With HLE16, we obtain for YInSe3 (space group R3m, No. 160) an average electron effective mass of 0.26 mₑ.
Calculations on LiGa2Ge (space group P4/mmm, No. 123) with WC yield a DOS near EF (about ±0.2 eV) of 0.294 states/eV per atom.
In experiments on unstrained Au3Cu (Pm-3m), the volume is 15.58 Å³/atom (diffraction). With GGA-PBEsol, we obtain for Au3Cu (space group I4/mmm, No. 139) (+1.2% (100) biaxial strain) a V/N of 15.7 Å^3/atom.
Calculations on ordered BeS0.5Se0.5 (space group P-4m2, No. 115) (4.5 GPa) with r2SCAN meta-GGA yield a relative volume variation of -4.571 %.